Simulation summary

Q: What does r2SCAN+rVV10 give for BaLu2Se4 [Pnma]?
A: The volume is 27.4 Å³/atom.
In the lab, it shows a volume of 27.54 Å³/atom (293 K, diffraction).

Task: estimate the r2SCAN+rVV10 result for Cl$_{6}$ErLa [P$\bar{3}$].
Answer: volume 24.6 Å³/atom

Task: estimate the r2SCAN+rVV10 result for CI$_{2}$Sc$_{2}$ [R$\bar{3}$m].
Answer: volume 23.1 Å³/atom

Task: estimate the r²SCAN result for Au$_{5}$MgMnZn$_{3}$ [R3m].
Answer: volume 17.1 Å³/atom

Q: What does r²SCAN give for Cs$_{2}$Cu$_{7}$Se$_{4}$Te$_{2}$ [Cmm2]?
A: The volume is 23.3 Å³/atom.

Task: estimate the r²SCAN result for BaNiGa3 [I4mm].
Answer: volume 20.7 Å³/atom

Task: estimate the r2SCAN+rVV10 result for Al$_{2}$BeCdSe$_{5}$ [P1].
Answer: volume 23.5 Å³/atom

Task: estimate the r²SCAN result for Mo$_{3}$S$_{7}$V [R3].
Answer: volume 18.3 Å³/atom

Task: estimate the r²SCAN result for GeLaPd [Imm2].
Answer: volume 21.9 Å³/atom

Q: What does r²SCAN give for Bi$_{2}$CuKTe$_{4}$ [P2/m]?
A: The volume is 33.9 Å³/atom.

Q: What does r2SCAN+rVV10 give for C$_{2}$Cs [P6$_{3}$/mmc] (without spin polarization)?
A: The volume is 28.2 Å³/atom.

Task: estimate the r²SCAN result for TiBH [R-3m].
Answer: volume 7.8 Å³/atom

Q: What does r²SCAN give for F$_{6}$Hg$_{2}$Sr [P$\bar{3}$m1]?
A: The volume is 14.9 Å³/atom.

Q: What does r²SCAN give for BeF$_{6}$Pt [R$\bar{3}$]?
A: The volume is 10.2 Å³/atom.

Q: What does r²SCAN give for Cu$_{2}$La [P6/mmm]?
A: The volume is 20.6 Å³/atom.
Experiment gives Cu2La (P6/mmm) a volume of 20.81 Å³/atom (diffraction).

Q: What does r²SCAN give for D022 NbAl3 [I4/mmm]?
A: The volume is 15.8 Å³/atom.

Task: estimate the r²SCAN result for Ir$_{2}$LiZn [P$\bar{3}$m1].
Answer: volume 13.7 Å³/atom

Q: What does r2SCAN+rVV10 give for Ga$_{5}$Hg$_{4}$In$_{3}$S$_{16}$ [I$\bar{4}$]?
A: The volume is 23.8 Å³/atom.

Q: What does r²SCAN give for SrPtSb-type AsBaPt?
A: The volume is 26.1 Å³/atom.

Q: What does r²SCAN give for TiNbSi3Sb [Cmcm]?
A: The volume is 16.3 Å³/atom.

Task: estimate the r²SCAN result for CaPtSi3 [I4mm].
Answer: volume 17.6 Å³/atom

Q: What does PBE give for Au$_{2}$Ga$_{2}$Th [I4/mmm]?
A: The volume is 20.9 Å³/atom.

Q: What does PBE give for RaTh2Au2Si4 [P-6m2]?
A: The volume is 23.8 Å³/atom.

Q: What does r²SCAN give for orthorhombic LaO$_{4}$Ta?
A: The volume is 13.7 Å³/atom.
Experiment gives LaO4Ta (Cmc21) a volume of 13.61 Å³/atom (diffraction).

Task: estimate the r²SCAN result for CeFeCoGe2 [I-4m2].
Answer: volume 17.3 Å³/atom

Q: What does r²SCAN give for LiLu$_{2}$Pd [Fm$\bar{3}$m]?
A: The volume is 20.7 Å³/atom.

Task: estimate the r2SCAN+rVV10 result for LiTe$_{3}$Th$_{2}$ [R3m].
Answer: volume 31.9 Å³/atom

Task: estimate the r²SCAN result for MoPt2-type Pt$_{2}$W.
Answer: volume 15.2 Å³/atom

Task: estimate the r²SCAN result for CaLaNiCu3 [Cm].
Answer: volume 18.6 Å³/atom

Q: What does r²SCAN give for K$_{4}$MoO$_{5}$ [P$\bar{1}$]?
A: The volume is 17.7 Å³/atom.

Q: What does r²SCAN give for As$_{2}$O$_{7}$Zr [P2$_{1}$/c]?
A: The volume is 16.3 Å³/atom.

Q: What does r²SCAN give for Lu$_{3}$Pd$_{4}$ [R$\bar{3}$]?
A: The volume is 19.3 Å³/atom.